Computed values

LaV2Al20 (Fd-3m)
functional: AM05
volume per atom: 16.5 Å^3/atom
experimental value: volume = 16.99 Å³/atom (diffraction)

CoTa2O6 (P42/mnm)
functional: revPBE
volume per atom: 11.9 Å^3/atom
experimental value: volume = 11.43 Å³/atom (diffraction)

CsDyCdSe3 (Cmcm)
functional: revPBE
volume per atom: 34.6 Å^3/atom
experimental value: volume = 31.00 Å³/atom (153 K, diffraction)

LuCoC2 (Amm2)
functional: rVV10
volume per atom: 11.7 Å^3/atom

RbY(TeO3)2 (Pnma)
functional: MS2
volume per atom: 18.2 Å^3/atom
experimental value: volume = 17.90 Å³/atom (298 K, diffraction)

HoPt3 (Pm-3m)
functional: rev-vdW-DF2
volume per atom: 17.0 Å^3/atom
experimental value: volume = 16.71 Å³/atom (diffraction)

half-Heusler HfPdSn
functional: DFT-PBE
volume per atom: 21.5 Å^3/atom
experimental value: volume = 20.83 Å³/atom (diffraction)

fluorite-type LaH2 (Fm-3m)
functional: BEEF-vdW
volume per atom: 15.3 Å^3/atom
experimental value: volume = 15.17 Å³/atom (diffraction)

rhombohedral KIO3
functional: revPBE+D3
volume per atom: 18.1 Å^3/atom
experimental value: KIO3 (P1): volume = 17.76 Å³/atom (diffraction)

vacancy-ordered double perovskite Cs2TeI6
functional: vdW-DF2
volume per atom: 49.7 Å^3/atom

colquiriite-type LiSrAlF6
functional: BEEF-vdW
volume per atom: 13.5 Å^3/atom

perovskite SmCrO3
functional: DFT-HSE06
volume per atom: 11.2 Å^3/atom
experimental value: SmCrO3 (Pm-3m): volume = 11.50 Å³/atom (diffraction)

AgAuTe4 (P2/c)
functional: r2SCANh
volume per atom: 29.5 Å^3/atom
experimental value: volume = 27.76 Å³/atom (diffraction)

diamond cubic Si
functional: LAK
volume per atom: 20.4 Å^3/atom
experimental value: volume = 20.02 Å³/atom (298 K, diffraction)

zinc-blende GaP (F-43m)
functional: revPBE
volume per atom: 21.3 Å^3/atom
experimental value: volume = 20.24 Å³/atom (diffraction)

CuV2S4 (Fd-3m)
functional: r2SCAN+D3
volume per atom: 16.8 Å^3/atom

defect chalcopyrite HgGa2S4
functional: vdW-DF3-opt2
volume per atom: 22.6 Å^3/atom
experimental value: volume = 22.21 Å³/atom (diffraction)

zinc-blende SiC
functional: revTPSS
volume per atom: 10.3 Å^3/atom
experimental value: volume = 10.35 Å³/atom (diffraction)

Nb4AlC3 (P63/mmc)
functional: DFT-PBEsol
volume per atom: 12.7 Å^3/atom

B2 ZrIr
functional: BEEF-vdW
volume per atom: 18.2 Å^3/atom
experimental value: volume = 18.26 Å³/atom (diffraction)

Rh2VSn (I4/mmm)
functional: MACE-MPA-0 (a learned potential that was trained on PBE), at its own relaxed structure and not DFT's
volume per atom: 15.1 Å^3/atom
experimental value: volume = 15.04 Å³/atom (diffraction)

vacancy-ordered double perovskite Cs2TeBr6
functional: PBE+D3
volume per atom: 36.7 Å^3/atom
experimental value: volume = 35.71 Å³/atom (diffraction)

HoIr2 (Fd-3m)
functional: DFT (LDA)
volume per atom: 17.0 Å^3/atom
experimental value: volume = 17.51 Å³/atom (diffraction)

baddeleyite-type HfO2
functional: DFT-HSE06
volume per atom: 11.6 Å^3/atom
experimental value: volume = 11.53 Å³/atom (diffraction)

shcherbinaite (V2O5)
functional: vdW-DF3-opt2
volume per atom: 12.6 Å^3/atom
experimental value: volume = 12.91 Å³/atom (diffraction)

polydymite (Ni3S4)
functional: r2SCAN+D4
volume per atom: 14.7 Å^3/atom
experimental value: volume = 15.10 Å³/atom (diffraction)

inverse Heusler Fe2CoSi (F-43m)
functional: r2SCAN+D4
volume per atom: 10.7 Å^3/atom

CsBi4Te6 (C2/m)
functional: DFT (LDA)
volume per atom: 34.9 Å^3/atom
experimental value: volume = 36.49 Å³/atom (293 K, diffraction)

monoclinic InTaO4
functional: r2SCAN0
volume per atom: 11.9 Å^3/atom
experimental value: volume = 11.98 Å³/atom (diffraction)

Li2O (Fm-3m)
functional: PET-OMATPES (a learned potential that was trained on r2SCAN), at its own relaxed structure and not DFT's
volume per atom: 7.9 Å^3/atom
experimental value: volume = 8.19 Å³/atom (diffraction)

double perovskite Sr2CaWO6 (P21/c)
functional: DFT (LDA)
volume per atom: 13.2 Å^3/atom
experimental value: volume = 13.84 Å³/atom (293 K, diffraction)

TlAsSe2 (P21/c)
functional: PBE0
remark: it relaxed far from the starting structure
volume per atom: 30.7 Å^3/atom
experimental value: volume = 27.29 Å³/atom (293 K, diffraction)